DFT results

Compound, Symmetry, System, Functional, Mean atomic volume [Å^3/atom], experiment
C15 TaV2, Fd-3m, +0.8% isotropic strain within the (111) plane, DFT (PBEsol), 15, unstrained TaV2 (Fd-3m): volume = 15.29 Å³/atom (diffraction)
LaSeO, Cmce, -, MACE-MPA-0 (machine-learned potential), 21, -
NbRh3, Pm-3m, -, DFT (r2SCAN), 14, volume = 14.43 Å³/atom (diffraction)
In2Hf2O7, C2/m, -, DFT (PBEsol), 15, -
wurtzite-derived Zn2PN3, -, +1% isotropic strain within the (010) plane, DFT (r2SCAN), 11, -
ScZrPd6, P4/mmm, -, PET-OMat-S (machine-learned potential), 16, -
LuMo5, P4/mmm, under uniaxial strain of -1% in the [100] direction, DFT (PBEsol), 16, -
CsAgAlF6, C2, -, DFT (PBEsol), 18, CsAgAlF6 (Pnma): volume = 15.37 Å³/atom (diffraction)
Ni3CuSi2, P6/mmm, -, DFT-LDA, 12, -
ordered In0.5Al0.5N, I-42d, under uniaxial strain of -1% in the [001] direction, DFT (PBEsol), 13, -
LiCa2NS, P4/mmm, -, WC, 17, -
MgF2, Pa-3, -, DFT (PBEsol), 10, MgF2 (P42/mnm): volume = 10.88 Å³/atom (diffraction)